Simulation summary

We ran DFT (r2SCAN) on TcCoAl4 [Cmmm] and found that its cell volume per atom is 13.4 Å³/atom. We ran VASP (PBEsol) on Mg-doped (10^17.5 cm⁻³) GaAs alloyed with 32% AlAs and grown at 425 °C with an anion share of 0 (remark: in holes, at the solubility limit) and found that its log10 of the doping limit per cubic centimeter is 17.11. When Y2Te2S [Immm] is calculated with r2SCAN+rVV10, the magnetic moment is 0.00 μ_B/atom. We ran VASP (PBEsol, Makov-Payne) on the O center in Al₁₁Ga₃₆In₁N₄₈ at +1.5% lattice strain and found that its (+/−) level depth is -0.859 eV and its photoionization energy is -0.266 eV. When UOs₂Si₂ [#139] is calculated with DFT (r2SCAN), the magnetic moment is 0.00 μ_B/atom. We ran r2SCAN+rVV10 on the (010) surface plane of Rb₂SnO₂ [#14] and found that its surface formation energy is 0.22 J m-2. We ran r2SCAN+rVV10 on the (01-12) surface of CdI2-type MgI2 [P-3m1] and found that its surface formation energy is 0.21 J m-2. When Si:O (thickness 3 µm, background doping 3e14 cm⁻³) is calculated with VASP (PBE, full mesh), the position of the first defect level above the top of the valence band is 0.900 eV, the depth of the last level below the conduction band edge is 0.254 eV and the log10 dark current is -19.5 A/cm². We ran PET-MAD, on a structure that it relaxed and DFT didn't on the (01-12) surface plane of PtGaSi [#166] and found that its E_ads(COOH) from MLIP relaxation is -0.87 eV, its E_ads(HCOO) from MLIP relaxation is -1.57 eV and its ΔE_COOH* − ΔE_HCOO* (ML potential, geometry relaxed with the same potential) is 0.70 eV. We ran DFT-PBEsol on LiTb₃MgNi₃ [#8] (remark: 4f moments left out) and found that its magnetic moment is 0.00 μ_B/atom. When Th₂ZnAs₂O₂ [#115] is calculated with DFT (r2SCAN), the magnetic moment is 0.00 μ_B/atom. When URuAl [#189] (NM calculation) is calculated with DFT (r2SCAN), the density ρ is 11.29 g/cc, the atomisation energy per atom is 5.45 eV per atom and the DOS at EF is 1.799 per eV per atom. We ran DFT (r2SCAN) on Ti₅N₆ [#12] and found that its magnetic moment is 0.00 μ_B/atom. When the (10-11) surface plane of BaSi₂ (barium disilicide) [#191] is calculated with DFT-PBE, the work function Φ is 3.17 eV. When the (001) surface plane of Ti₂Sb [#139] is calculated with DFT (r2SCAN), the surface formation energy is 0.96 J m-2. We ran VASP (PBE) on GaN containing antimony as an impurity and found that its defect level position above Ev is 0.7222 eV, its hole capture barrier is 0.221 eV, its emission energy is 2.31 eV and its radiative capture coefficient Cn is 2.98 10⁻¹³ cm³/s. We ran hybrid DFT (HSE06) on alpha-uranium(VI) oxide [#164] and found that its calculated Eg^dir is 3.26 eV. When UO3 (P21) is measured, the band gap is 2.17 eV (experimental value quoted from Idriss). When InAs–GaAs alloy (47% GaAs) doped with Cd to 10^18.55 cm⁻³, grown at 800 °C, anion share 0.2 and a hydrogen partial pressure of 10^−1 bar, with a post-growth anneal at 400 °C is calculated with HSE (33% exact exchange) with PBEsol spin-orbit shift, the acceptor transition level relative to the VBM is 0.0262 eV. When ZnTe, doped with 10^18.8 cm⁻³ P, grown at 1000 °C with anion share 0.3 is calculated with our DFT code (r2SCAN) (remark: in holes, at the solubility limit), the log10 of the doping limit per cubic centimeter is 20.36. When NbRh₃ [#221] is calculated with r2SCAN+rVV10, the magnetic moment is 0.00 μ_B/atom. When CaP₂SO₉ [#4] is calculated with DFT (r2SCAN), the r2SCAN electronic dielectric constant is 2.47. We ran DFT (r2SCAN) on CaLa₂TiO₆ [#148] and found that its formation energy from the elements is -3.55 eV per atom. We ran hybrid DFT (HSE06) on Ac₃Al₃Si₃O₁₂N₂ [#5] and found that its calculated electronic band gap is 5.17 eV. When interstitial H in ZrNi4Al8 [I4/mmm] is calculated with DFT (r2SCAN), the binding energy (BE) of one additional H atom is -0.45 eV, the volume change on inserting one H atom is 2.4 Å^3 and the difference in total cell magnetic moment (with minus without one interstitial H atom) is 0.00 μB.